First-principles data

| compound | symmetry | system | functional | remark | result | experiment |
|---|---|---|---|---|---|---|
| cubic RuPdP | F-43m | - | DFT (PBEsol) | without LO-TO splitting | highest phonon wavenumber at q = 0 (without LO–TO splitting) 333 cm^-1 | - |
| tetragonal Hg2SeTe | I-42d | (110) facet, t_film = 4.5 Å | DFT (PBEsol) | - | electron affinity χ 3.94 eV | - |
| L12 TiPt3 | Pm-3m | - | MACE-MPA-0 (machine-learned potential) | - | mean atomic volume 15.3 Å3/atom | volume 14.80 Å³/atom (diffraction) |
| monoclinic Ag4SbAs3Se4 | Pm | - | DFT (PBEsol) | - | density of states within about 0.4 eV of the Fermi energy 0.147 states/eV per atom; mixing enthalpy with respect to Pnma AgSbSe and Pnma AgAsSe -0.911 meV/atom | - |
| SrPtH4 | Immm | (001) surface, 14.0 Å film | DFT (PBEsol) | - | surface formation energy 0.27 J/m^2 | - |
| Ag2ZnIn2S5 | Cm | (010) surface, 4.0 Å film | r2SCAN meta-GGA | - | avg. NN distance r_NN 2.353 angstrom; slab thickness between the outermost nuclei 2.807 angstrom; shortest interatomic distance 2.252 angstrom | - |
| rhombohedral RhPd3As8 | R-3 | (0001) facet, t_film = 3.5 Å | HSE06 hybrid DFT | - | computed energy band gap 0.00 eV | - |
| orthorhombic Y5Rh2Ag | Fmmm | Cu substitutional on Ag, site fraction 1/4 | r2SCAN+SOC | - | density of states within about 0.4 eV of the Fermi energy 0.846 states/eV per atom | - |
| CrIr2Zn | P4/mmm | - | HSE06 hybrid DFT | doubtful: it includes the strain energy of another functional's geometry | formation energy from the elements 0.05 eV/atom | - |
| PdSn | - | (110)-oriented film, roughly 10 Å in thickness, outermost Sn sites occupied by Pb | HISS | - | density of states within about 0.2 eV of the Fermi energy 0.260 states/eV per atom | - |
| orthorhombic MgTi2O4 | Cmcm | - | DFT (PBEsol) | doubtful: the average over energy may be far from the value at the Fermi level itself, and can even change the other way | density of states within about 0.4 eV of the Fermi energy 0.409 states/eV per atom | - |
| tetragonal MgLaSn | I4/mmm | (100) facet, t_film = 9.1 Å | DFT-LDA | - | computed energy band gap 0.00 eV | - |
| tetragonal WAl | P4/nmm | (110) facet, t_film = 11.5 Å | r2SCAN+SOC | - | work function 4.71 eV | - |
| hexagonal KCuTe | P63/mmc | (11-20) facet, t_film = 4.4 Å | DFT-LDA | doubtful: it includes the strain energy of another functional's geometry | surface formation energy 0.51 J/m^2 | - |
| trigonal Al4AsSb3 | P3m1 | (11-20) facet, t_film = 8.5 Å | HSE06 hybrid DFT | - | surface formation energy 0.54 J/m^2 | - |
| orthorhombic VGa2O4 | Imma | neutral Ga vacancy (4-fold site), 28-atom cell, chemical potentials of the pure elements | DFT (PBEsol) | doubtful: this method may have relaxed the cell to another structure than the given one | E_f -0.06 eV | - |